First-principles data

r²SCAN run on tetragonal Pb4SSe3 [P4/mmm], -1.5% uniaxial strain along [001] (remark: without LO-TO splitting) finished: highest optical phonon frequency at Γ = 189 cm-1
SevenNet-0 (machine-learned potential) run on monoclinic Ga2BiAlO6 [Cm] (remark: without LO-TO splitting) finished: highest optical phonon frequency at Γ = 664 cm-1
MACE-MPA-0 (machine-learned potential) run on hexagonal HfNbN2 [P-6m2] (remark: without LO-TO splitting) finished: highest optical phonon frequency at Γ = 542 cm-1
rev-vdW-DF2 run on orthorhombic germanium(II) sulfide [Pnma], +2.4% biaxial strain in the (100) plane (remark: without LO-TO splitting) finished: highest optical phonon frequency at Γ = 319 cm-1
PET-MAD-S 1.6 (machine-learned potential) run on trigonal InGaN2 [P3m1], -0.75% uniaxial strain along [1-100] (remark: without LO-TO splitting) finished: highest optical phonon frequency at Γ = 663 cm-1
PBE run on cubic silicon(IV) oxide [P2_13] (remark: without LO-TO splitting) finished: highest optical phonon frequency at Γ = 1205 cm-1 [measured: SiO2 (rutile (stishovite), P42/mnm): highest zone-centre phonon 967 cm⁻¹ (Raman scattering)]
LDA run on orthorhombic TiMo [Cmmm], +3% uniaxial strain along [001], other dimensions held (remark: without LO-TO splitting) finished: highest optical phonon frequency at Γ = 225 cm-1
r²SCAN run on B1 indium mononitride (remark: without LO-TO splitting) finished: highest optical phonon frequency at Γ = 284 cm-1 [measured: InN (F-43m): highest zone-centre phonon 457 cm⁻¹ (film, Raman scattering)]
PBEsol run on Zn2SSe [P-4m2] (remark: without LO-TO splitting) finished: highest optical phonon frequency at Γ = 286 cm-1
MACE-MPA-0+D3(BJ) (machine-learned potential) run on tetragonal Pb2HfZrO6 [P4/mmm] (remark: without LO-TO splitting) finished: highest optical phonon frequency at Γ = 759 cm-1
PET-OMat-S (machine-learned potential) run on rhombohedral ZrSiC2 [R3m], +3% biaxial strain in the (0001) plane (remark: without LO-TO splitting) finished: highest optical phonon frequency at Γ = 728 cm-1
PBEsol run on YScAl2N4 [R-3m] (remark: without LO-TO splitting) finished: highest optical phonon frequency at Γ = 709 cm-1
MACE-MPA-0 (machine-learned potential) run on Rb6GaAlO6 [Cm] (remark: without LO-TO splitting) finished: highest optical phonon frequency at Γ = 656 cm-1
PBE run on rhombohedral AgScPBr [R3m] (remark: without LO-TO splitting) finished: highest optical phonon frequency at Γ = 304 cm-1
r²SCAN run on tetragonal sodium octafluoroprotactinate [I4/mmm], +2.4% uniaxial strain along [001] (remark: without LO-TO splitting) finished: highest optical phonon frequency at Γ = 538 cm-1
PBEsol run on AlB2-type titanium diboride, -2% biaxial strain in the (11-20) plane (remark: without LO-TO splitting) finished: highest optical phonon frequency at Γ = 953 cm-1
PBE run on trigonal MgCdTe2 [P3m1] (remark: without LO-TO splitting) finished: highest optical phonon frequency at Γ = 236 cm-1
MACE-MPA-0 (machine-learned potential) run on tetragonal Sr2AlBiO6 [P4/mmm] (remark: without LO-TO splitting) finished: highest optical phonon frequency at Γ = 725 cm-1
PET-OMat-S (machine-learned potential) run on monoclinic Ag3Au3Sn2 [Pm] (remark: without LO-TO splitting) finished: highest optical phonon frequency at Γ = 131 cm-1
PBEsol run on Na2PdC2 [P-3m1], +1% biaxial strain in the (0001) plane (remark: without LO-TO splitting) finished: highest optical phonon frequency at Γ = 1843 cm-1 [measured: unstrained Na2PdC2 (P-3m1): highest zone-centre phonon 1862 cm⁻¹ (powder, Raman)]
PET-OMat-S (machine-learned potential) run on orthorhombic Hf3Ta5N8 [Pmm2] (remark: without LO-TO splitting) finished: highest optical phonon frequency at Γ = 655 cm-1
MACE-MPA-0 (machine-learned potential) run on La2PtSiO6 [R-3] (remark: without LO-TO splitting) finished: highest optical phonon frequency at Γ = 634 cm-1
PET-OMat-S (machine-learned potential) run on orthorhombic TiCuAl2 [Imm2] (remark: without LO-TO splitting) finished: highest optical phonon frequency at Γ = 375 cm-1
PBE run on hcp copper, -1% biaxial strain in the (0001) plane (remark: without LO-TO splitting) finished: highest optical phonon frequency at Γ = 248 cm-1